Computed values

hybrid DFT (HSE06) predicts that Lu2Cu2SrPbS6 (space group Amm2) has a V/N of 21 Å³/atom.
DFT-PBEsol gives V5Ta4 (space group I4/mmm) a wavenumber of the lowest-lying optical phonon at the Brillouin zone centre (negative if imaginary) of 84.84 cm⁻¹.
DFT-PBEsol gives CmPt2 (space group Fd-3m) (+1% uniaxial strain along [111]) a magnetic moment of 2.3 μ_B/atom.
sX-LDA predicts that ScHfNO2 (space group I212121) (+1% biaxial strain in the (001) plane) has a computed E_gap of 3.1 eV.
OFR2 predicts that trimanganese silicide (space group Pm-3n) (at 8 GPa) has a density of states within about 0.2 eV of the Fermi energy of 1.237 states/eV per atom, a near-EF spin polarization of 42.84 % and a largest local magnetic moment (spin contribution) of 0.697 μB. Experimentally, Mn3Si (Fm-3m) at ambient pressure has an ordered moment of 1.72 μB (single crystal, for Mn, single-crystal neutron diffraction).
DFT (LDA) gives C11b niobium disilicide a V/N of 14 Å³/atom. When NbSi2 (P6222) is measured, the volume is 14.60 Å³/atom (diffraction).
vdW-DF2 predicts that Pd4NiRh (space group Amm2) has a density of states within about 0.2 eV of the Fermi energy of 1.704 states/eV per atom, a near-EF spin polarization of -58.74 % and a largest local magnetic moment (spin contribution) of 1.207 μB.
hybrid DFT (HSE06) gives PtNiSr2O6 (space group P-3m1) a me* of 1.24 m0.
DFT (LDA) predicts that C16H11N3 (space group P-1) (at 3 GPa) has a me* of 3.99 m0.
GW (G₀W₀@r²SCAN) predicts that MgAgGaTe3 (space group Cm) has a computed smallest direct gap of 1.274 eV.
BEEF-vdW gives MnBa2Se4 (space group Fmmm) (-3% uniaxial strain along [100]) (remark: not the ground state) a largest local magnetic moment (spin contribution) of 3.107 μB.
GFN1-xTB (tight binding) gives NbZrSe4 (space group P2/m) (+3% uniaxial strain along [001]) (remark: doubtful: it relaxed to a cell whose proportions differ from the given one's by over 8%) a density of states within about 0.2 eV of the Fermi energy of 1.265 states/eV per atom, a ΔE vs. the undeformed cell of 3.774 meV atom⁻¹ and a uniaxial tensile stress (negative in compression) of 1.839 GPa.
MACE-MPA-0 (machine-learned potential) gives Zn2SnCuO4 (space group Pmm2) a Hill shear modulus of 14.19 GPa, an aggregate Young's modulus Y (VRH) of 39.70 GPa, a Poisson's ratio (Hill) of 0.399, a longitudinal wave velocity of the polycrystalline aggregate of 3.971 km s⁻¹, a polycrystalline shear wave velocity of 1.628 km s⁻¹ and a θD^el of 224.4 K.
DFT (LDA) gives Ba2Mg2As2O (space group I4/mmm) a computed E_gap of 0.4 eV.
PET-OMat-S (machine-learned potential) predicts that Zn5Cd (space group P-62m) has an elastic tensor component C44 of 12.85 GPa, a Poisson's ratio (Hill) of 0.410, a longitudinal wave velocity of the polycrystalline aggregate of 3.152 km s⁻¹, a polycrystalline shear wave velocity of 1.228 km s⁻¹ and a θD^el of 163.2 K.
TASK gives C6H6Cl6FeO9Ru2 (space group P-1) (at 0.5 GPa) a magnetic moment of 0.1 μ_B/atom.
WC predicts that TiNi4Au (space group F-43m) (remark: doubtful: it includes the strain energy of another functional's geometry) has a formation enthalpy of -0.3 eV atom⁻¹.
MACE-MPA-0 (machine-learned potential) predicts that MgBeMn2Te4 (space group R3m) (remark: not the ground state) has an elastic tensor component C44 of 12.12 GPa, a Poisson's ratio (Hill) of 0.335, a longitudinal wave velocity of the polycrystalline aggregate of 3.657 km s⁻¹, a polycrystalline shear wave velocity of 1.823 km s⁻¹ and a θD^el of 194.3 K.
DFT-PBEsol predicts that hexagonal SnFe3 has a density of states within about 0.2 eV of the Fermi energy of 0.646 states/eV per atom, a near-EF spin polarization of -8.24 % and a largest local magnetic moment (spin contribution) of 2.212 μB. When it is measured, the ordered moment is 2.2 μB (for Fe, saturation magnetisation).
r²SCAN+rVV10 gives MgB2GeO6 (space group R-3) a median energy of optical excitations of 12.84 eV.
r²SCAN+SOC gives Li10SiP2S12 (space group P42mc) a hole effective mass mh* harmonically averaged over directions of 2.700 m0.
RPA@PBEsol gives Cu2Ru (space group P-3m1) (remark: doubtful: it includes the strain energy of another functional's geometry) a formation enthalpy of 0.2 eV atom⁻¹.
MACE-MPA-0 (machine-learned potential) predicts that SnTiCa2O6 (space group Fm-3m) has a formation enthalpy of -2.7 eV atom⁻¹.
DFT-PBEsol predicts that BaSc2Te4O12 (space group P-1) (-3.6% uniaxial strain along [100], other dimensions held) has a median energy of optical excitations of 6.811 eV, a ΔE vs. the undeformed cell of 8.018 meV atom⁻¹ and a uniaxial tensile stress (negative in compression) of -4.046 GPa.